When rhombohedral MgCdZn₃Te₅ (R3m) is calculated with r2SCAN+D3(BJ), the formation energy from the elements is -0.61 eV per atom.
When L12 TiPt3 (Pm-3m) (on the lattice of HfPt3) is calculated with r2SCAN meta-GGA, the min. optical phonon freq. at Γ (imag. as negative) is 79.81 cm-1.
When CaNiRuGe2 (I-4m2) is calculated with r2SCAN meta-GGA, the calculated density is 6.695 g cm⁻³, the average distance from each atom to its closest neighbor is 2.546 Å, the unit-cell edge length a is 4.032 Å, the c lattice constant is 10.53 Å and the average distance from the Ni site to its 4 nearest neighbors is 2.395 Å.
We ran MACE-MPA-0 (machine-learned potential) on rhombohedral BaB₂GeO₆ (R-3) and found that its elastic stiffness c44 is 34.23 GPa, its ν_H is 0.296, its longitudinal wave velocity of the polycrystalline aggregate is 6.175 km s⁻¹, its v_t (polycrystal) is 3.322 km s⁻¹ and its θ_D from the mean sound velocity is 481.0 K.
When TiVW (I4mm) is calculated with SCAN+rVV10, the cell volume per atom is 15.0 Å^3/atom.
When RhCu8 (I4/mmm) is calculated with r2SCAN meta-GGA, the unit-cell edge length a is 7.615 Å, the c lattice constant is 3.649 Å, the calculated density is 9.595 g cm⁻³ and the average distance from each atom to its closest neighbor is 2.513 Å.
We ran revTPSS on tetragonal SrCa₃Zn₂ (P4/mmm) (remark: doubtful: it includes the strain energy of another functional's geometry) and found that its formation energy from the elements is -0.09 eV per atom.
We ran r2SCAN meta-GGA on cubic CaIn₂O₄ (calcium indate) (Fd-3m) and found that its calculated density is 5.547 g cm⁻³, its average distance from each atom to its closest neighbor is 2.203 Å, its unit-cell edge length a is 9.280 Å and its average distance from the In site to its 6 nearest neighbors is 2.198 Å.
We ran HSE06 hybrid DFT on tetragonal Mg₂SnGeP₄ (I-4) and found that its theoretical bandgap is 2.29 eV.
We ran HSE06 hybrid DFT on trigonal HfFeS₂ (P-31m) (remark: not the ground state) and found that its theoretical bandgap is 0.00 eV.
We ran MEAM (force field) on 3C-silver and found that its cell volume per atom is 16.9 Å^3/atom. When it is measured, the volume is 16.87 Å³/atom (diffraction).
We ran DFT (PBEsol) on rhombohedral RuZr (R-3m) and found that its DOS within ~0.4 eV of E_F is 0.371 states/eV per atom, its Voigt–Reuss–Hill shear modulus is 85.99 GPa, its polycrystalline Young's modulus (Hill) is 225.6 GPa, its max. Γ phonon freq. (computed cell) is 213.8 cm-1, its ν_H is 0.312 and its longitudinal wave velocity of the polycrystalline aggregate is 5.765 km s⁻¹.
When monoclinic Sc₃HfZr₂P₆ (C2/m) is calculated with r2SCAN+D3(BJ)+SOC (remark: doubtful: it includes the strain energy of another functional's geometry), the mixing energy relative to ScHfP₂ and ScZrP₂ in the R-3m structure is -0.19 meV atom⁻¹.
We ran r2SCAN+D3(BJ) on trigonal InGeSbS (P3m1) (remark: without LO-TO splitting) and found that its maximum zone-center phonon frequency (no LO-TO splitting) is 270 cm-1.
When trigonal CaInP (P3m1) is calculated with r2SCAN meta-GGA, the min. optical phonon freq. at Γ (imag. as negative) is 133.3 cm-1, the average κ_L at room temperature is 5.009 W/mK, the lattice thermal conductivity perpendicular to the c axis at room temperature is 5.386 W/mK, the c-axis component of the lattice thermal conductivity tensor at room temperature is 4.255 W/mK and the direction-averaged lattice contribution to the thermal conductivity at room temperature with every element isotopically pure is 5.042 W/mK.
We ran DFT-LDA on orthorhombic CaAl₂Te₄ (Cccm) and found that its hole conductivity effective mass (directional harmonic mean) is 0.431 m_e.
We ran HISS+SOC on hexagonal ZnP₂ (zinc diphosphide) (P6₃/mmc) (remark: without LO-TO splitting) and found that its maximum zone-center phonon frequency (no LO-TO splitting) is 429 cm-1.
We ran r2SCAN meta-GGA on orthorhombic Zr₃MoN₄ (Pmm2) and found that its formation energy from the elements is -1.48 eV per atom.
We ran DFT (PBEsol) on Sr2CaSbBrCl2 (P4/mmm) and found that its θ_D from the mean sound velocity is 241.4 K.
When Pb3Sn2S4Se (R3m) (+1.6% biaxial strain in the (0001) plane) is calculated with LDA (VWN), the theoretical bandgap is 0.00 eV.
When rutile molybdenum dioxide is calculated with DFT (PBEsol), the magnetization M is 0.62 μB per atom.
We ran r2SCAN meta-GGA on Na4BaSb2 (R-3m) and found that its static k value is 17.9.
We ran TM on tetragonal TaGa₂Al₃ (P-4m2) (constrained to the HfGa₂Al₃ lattice) and found that its DOS within ~0.2 eV of E_F is 0.430 states/eV per atom.
When monoclinic Ti₄MoWC₄ (Pm) (biaxial ε_∥ = +1.5%, (001) plane) is calculated with r2SCAN meta-GGA, the DOS within ~0.2 eV of E_F is 0.302 states/eV per atom, the strain energy is 7.628 meV atom⁻¹ and the mean biaxial stress (tension positive) is 6.687 GPa.